{"compound": "ordered In0.5Al0.5Sb", "space_group": "Cm, #8", "method": "PBE", "volume [A^3/atom]": 25.8}
{"compound": "ordered W0.5Mo0.5SSe", "space_group": "P-6m2, #187", "method": "PBE+D3(BJ)", "volume [A^3/atom]": 18.5}
{"compound": "CSi7", "space_group": "P-43m, #215", "method": "GFN1-xTB (tight binding)", "volume [A^3/atom]": 18.9}
{"compound": "In4Al2B2Sb3As5", "space_group": "P1, #1", "method": "PET-OMAD-S+D3(BJ) (machine-learned potential)", "volume [A^3/atom]": 23.9}
{"compound": "SrTaP2Cl", "space_group": "Ima2, #46", "system": "+3.6% isotropic strain within the (001) plane", "method": "PET-OMAD-S (machine-learned potential)", "volume [A^3/atom]": 23.2}
{"compound": "Ta2TiCo9", "space_group": "P-3m1, #164", "system": "+2.4% [0001] uniaxial strain", "method": "SevenNet-l3i5 (machine-learned potential)", "volume [A^3/atom]": 12.1}
{"compound": "ordered Ba0.5Ca0.5SnO3", "space_group": "P4/mmm, #123", "method": "PBEsol", "volume [A^3/atom]": 13.5}
{"compound": "Pt5NiGe2Si", "space_group": "Pm, #6", "method": "MACE-MPA-0 (machine-learned potential)", "volume [A^3/atom]": 14.9}
{"compound": "Li2ZnSnS4", "space_group": "I-42m, #121", "system": "+0.75% [100] uniaxial strain", "method": "r2SCAN", "volume [A^3/atom]": 21.2}
{"compound": "Pt", "space_group": "Fm-3m", "measured": "volume = 15.08 Å³/atom (diffraction)", "method": "r2SCAN", "volume [A^3/atom]": 15.3}
{"compound": "ordered In0.75Ga0.25Se0.75S0.25", "space_group": "P3m1, #156", "system": "-1.5% isotropic strain within the (0001) plane", "method": "PBE+D3(BJ)", "volume [A^3/atom]": 26.8}
{"compound": "ordered PtNiGe0.5Si1.5", "space_group": "Pm, #6", "method": "PBEsol", "volume [A^3/atom]": 13.7}
{"compound": "Ta3SnS6", "space_group": "P6_3/mcm, #193", "method": "PBE", "volume [A^3/atom]": 21.5}
{"compound": "MnFe3", "space_group": "C2/m, #12", "system": "+1% isotropic strain within the (001) plane", "method": "PET-OMat-S (machine-learned potential)", "volume [A^3/atom]": 11.1}
{"compound": "TaVWN3", "space_group": "Amm2, #38", "method": "r2SCAN", "volume [A^3/atom]": 9.9}
{"compound": "CdZnSnO4", "space_group": "Imma, #74", "system": "+0.8% isotropic strain within the (010) plane", "method": "PBEsol", "volume [A^3/atom]": 12.9}
{"compound": "Ti4SiN3", "space_group": "P6_3/mmc, #194", "method": "PET-OMat-S (machine-learned potential)", "volume [A^3/atom]": 11.0}
{"compound": "BeCd2S2Se", "space_group": "P3m1", "method": "PBE", "volume [A^3/atom]": 23.1}
{"compound": "Ba2BiTaO6", "space_group": "P4/mmm", "method": "r2SCAN", "volume [A^3/atom]": 15.8}
{"compound": "Ag2CuSn", "space_group": "P21/m", "system": "+2% biaxial strain in the (001) plane", "method": "r2SCAN", "volume [A^3/atom]": 17.4}
{"compound": "Sr2TiRuO6", "space_group": "P4/mmm, #123", "method": "PBEsol", "volume [A^3/atom]": 11.8}
{"compound": "BaZrGe2", "space_group": "Pmn21", "system": "-2% uniaxial strain along [010]", "method": "LDA", "volume [A^3/atom]": 22.9}
{"compound": "B1 lutetium monotelluride", "measured": "volume = 26.48 Å³/atom (diffraction)", "method": "PBE", "volume [A^3/atom]": 27.8}
{"compound": "ZrSi4C5", "space_group": "P3m1, #156", "method": "PET-OMAD-S (machine-learned potential)", "volume [A^3/atom]": 11.5}
{"compound": "SrZrPt4", "space_group": "F-43m, #216", "system": "-0.75% isotropic strain within the (110) plane", "method": "PET-MAD-S 1.6 (machine-learned potential)", "volume [A^3/atom]": 18.5}
{"compound": "δ2-molybdenum mononitride", "system": "+1% [11-20] uniaxial strain", "measured": "unstrained MoN (P63mc): volume = 10.01 Å³/atom (diffraction)", "method": "PBEsol", "volume [A^3/atom]": 9.8}
{"compound": "PtCuAl3", "space_group": "P3m1, #156", "method": "PBE", "volume [A^3/atom]": 15.8}
{"compound": "PbSnS2", "space_group": "R-3m", "system": "+0.5% biaxial strain in the (11-20) plane", "method": "LDA", "volume [A^3/atom]": 23.9}
{"compound": "ordered Sn0.2Ge0.8Se0.2Te0.8", "space_group": "Cm, #8", "system": "-2% isotropic strain within the (100) plane", "method": "rVV10", "volume [A^3/atom]": 28.8}
{"compound": "HfW2Mo3N6", "space_group": "P-3m1, #164", "system": "+1.5% isotropic strain within the (11-20) plane", "method": "PBEsol", "volume [A^3/atom]": 10.3}
{"compound": "HfZrSi2O8", "space_group": "I-4m2", "method": "PET-OMat-S (machine-learned potential)", "volume [A^3/atom]": 11.1}
{"compound": "Eu4MgSi2N6", "space_group": "Fddd, #70", "method": "PBE+U", "volume [A^3/atom]": 15.5}